optB88-vdW predicts that In2SeS (space group P63mc) has a hole mass (harmonic mean over directions) of 0.175 m_e.

r2SCAN meta-GGA gives a (11-20)-oriented trigonal lithium niobate surface (7.6 Å thick layer) an ionization potential of 7.41 eV.

DFT-LDA gives BiSb₅Te₆ (space group P3m1) a theoretical gap between filled and empty levels of 0.085 eV.

GGA-PBE predicts that a (001)-oriented surface of tin disulfide (SnS₂) (space group Fd-3m) (7.8 Å thick layer) has an electron affinity of 4.99 eV. Experiment gives SnS2 (2H polytype, hexagonal layered, P-3m1) an electron affinity of 4.16 eV (single crystal, (001) face, 300 K, IPES and XPS secondary electron cut-off).

GGA-PBE gives a (0001)-oriented KMo₃S₃ surface (space group P6₃/m) (4.4 Å thick layer) an ionization potential of 4.08 eV.

PBEsol+D3 predicts that a 2D sheet of antimony telluride (Sb₂Te₃) (space group Pnma) (1 layer thick) (remark: doubtful) has a mean electron mass of 0.11 electron masses.

r2SCAN meta-GGA predicts that VWSi₂C₄ (space group P3m1) has a density of states within about 0.4 eV of the Fermi level of 0.428 states/eV per atom.

GGA-PBE gives a (001)-oriented FeB-type titanium monosilicide surface (space group Pnma) (12.5 Å thick layer) a mean distance to the nearest neighbour of 2.470 Å, a distance between the film's outermost nuclei of 11.69 Å and a shortest distance between two atoms of 2.383 Å.

GGA-PBEsol gives a neutral Zn-on-Mg antisite defect (site 2 of 2) in Mg₄ZnO₅ (space group C2/m) (30-atom simulation cell, with respect to the elemental phases) a defect formation energy of 2.86 eV.

RPBE predicts that a neutral missing C atom in BeTiCTe (space group R3m) (28-atom simulation cell, with respect to the elemental phases) (remark: doubtful: it includes the strain energy of another functional's geometry) has a defect formation energy of -1.83 eV.

r2SCAN meta-GGA predicts that a (100)-oriented Ti₂SeS surface (space group Imm2) (6.7 Å thick layer) (remark: doubtful: it includes the strain energy of another functional's geometry) has a surface energy of 1.39 J/m².

GGA-PBEsol predicts that Cd₅HgS₆ (space group Cm) has a theoretical widest gap near the Fermi level of 0.684 eV and a theoretical gap between filled and empty levels of 0.684 eV.

GGA-PBE predicts that tantalum pentoxide (Ta₂O₅) (space group Cmmm) has a theoretical band gap of 2.16 eV. In the lab, Ta2O5 (phase not stated) shows a band gap of 4.2 eV (300 K).

GGA-PBE predicts that the (111) surface of FeSi2 (space group Fm-3m) (15.6 Å film) has a surface energy of 1.35 J/m².

GGA-PBE predicts that WAlN₂ (space group P3m1) has a lattice constant a of 2.997 Å, a lattice constant c of 5.804 Å, a density of 8.783 g/cm³, a mean distance to the nearest neighbour of 1.908 Å and a shortest distance between two atoms of 1.853 Å.

DFT-LDA gives a neutral Ti vacancy in TiMoSeTe3 (space group P3m1) (24-atom cell) a net spin moment of the cell of 0.000 μB and a largest spin moment on one atom of 0.000 μB.

GGA-PBEsol gives a Ni atom occupying a Zn lattice site (site 1 of 2) in MgZn₂O₃ (space group P6₃mc) (1 out of 12) a substitution energy of 2.55 eV.

HSE06@PBE gives In₂GaAlO₆ (space group R3) a theoretical widest gap near the Fermi level of 3.482 eV and a theoretical gap between filled and empty levels of 3.482 eV.

r2SCAN meta-GGA gives an I atom occupying a Br lattice site (3-fold site) in orthorhombic barium bromide (1 out of 16) a substitution energy of 0.59 eV.

GGA-PBE predicts that Au₂Cu₃Al₅ (space group C2/m) has a lattice constant a of 12.48 Å, a lattice constant b of 4.179 Å, a lattice constant c of 7.351 Å, a density of 7.678 g/cm³, a mean distance to the nearest neighbour of 2.510 Å and a β of the conventional cell of 125.8 °.

SevenNet-0+D3(BJ) (machine-learned potential) gives Ga₂AlInO₆ (space group R3) a transverse speed of sound in a polycrystal of 3.615 km/s and an elastic Debye temperature of 555.3 K.

GGA-PBEsol predicts that CdH₂ (space group Fm-3m) (remark: doubtful: it includes the strain energy of another functional's geometry) has an energy of formation of 0.51 eV per atom.

revTPSS predicts that Ge3Si7 (space group Imm2) has a theoretical widest gap near the Fermi level of 0.412 eV and a theoretical gap between filled and empty levels of 0.412 eV. Experiment gives Si0.70Ge0.30 (alloy, amorphous) an optical gap of 1.5 eV (film, hydrogenated (a-Si1-xGex:H)).

GGA-PBE predicts that thallium iodide (TlI) (space group Fm-3m) has an energy of formation of -0.78 eV per atom. Experiment gives TlI (Cmcm) a formation enthalpy of -0.642 eV/atom (single crystal, 298 K).

GGA-PBEsol gives a (11-20)-oriented wurtzite aluminum antimonide surface (8.7 Å thick layer) an electron affinity of 3.83 eV. In experiments on AlSb (zincblende, F-43m), the electron affinity is 3.65 eV.

revPBE predicts that a (11-20)-oriented CaGaGeH surface (space group P3m1) (10.4 Å thick layer) has an electron affinity of 3.48 eV.

HSE06@PBE predicts that InGaS₂ (space group R3m) has a theoretical smallest direct gap of 1.831 eV.

GGA-PBEsol gives a neutral missing F atom in a sheet of tungsten difluoride dioxide (WO₂F₂) (supercell of 20 atoms) a theoretical widest gap near the Fermi level of 1.420 eV and a theoretical gap between filled and empty levels of 0.000 eV.

DFT-LDA predicts that AlInO₃ (space group R3c) has a lattice constant a of 5.100 Å and a lattice constant c of 13.19 Å.

GGA-PBEsol gives a (100)-oriented TiGeSi surface (space group C2/c) (8.5 Å thick layer) a density of states within about 0.2 eV of the Fermi level of 0.495 states/eV per atom.

LDA+U predicts that a (001)-oriented orthorhombic SrCuO₂ surface (8.0 Å thick layer) (remark: doubtful: it includes the strain energy of another functional's geometry) has a surface energy of 1.00 J/m².

r2SCAN+rVV10 gives a neutral N interstitial in epsilon-hafnium dihydride (supercell size: 24 atoms, chemical potential limit: H-rich) (remark: doubtful: it includes the strain energy of another functional's geometry) a defect formation energy of -0.41 eV.